DFT results

Sc2InN3 (space group P-3m1, trigonal); RPBE; calculated minimum direct energy gap: 2.162 eV
perovskite magnesium metagermanate (space group Pnma, orthorhombic); WC; calculated minimum direct energy gap: 3.180 eV; vs experiment: MgGeO3 (Pbca): optical gap = 5.68 eV (polycrystal, 295 K, diffuse reflectance)
Mo2S3Se (space group C2/m, monoclinic), isolated sheet, 2 layers; r2SCAN; calculated minimum direct energy gap: 1.665 eV
ZnO, (10-10) film, about 11 Å thick; PBE; calculated minimum direct energy gap: 0.893 eV